Compound  Symmetry  System  Functional  K0 [GPa]  measured
SrCdO2  No. 166  -  PBEsol  114  -
rhombohedral BaTiO3  R3m  at 15 GPa  r2SCAN  244  BaTiO3 (rhombohedral perovskite, R3m): bulk modulus 124 GPa (175 K, high-pressure neutron powder diffraction)
ScInS2  R-3m  -  PET-MAD-S 1.6+D3(BJ) (machine-learned potential)  53  -
LuHfTaO6  No. 102  -  MACE-MPA-0+D3(BJ) (machine-learned potential)  206  -
ScPdCu4  F-43m  -  PET-OMat-S (machine-learned potential)  127  -
ZrTiZnIn  No. 99  -  HSE06  105  -
SrFeN  No. 129  -  PBEsol  78  -
MgBiSbF8  No. 8  -  HSE06+D3(BJ)  56  -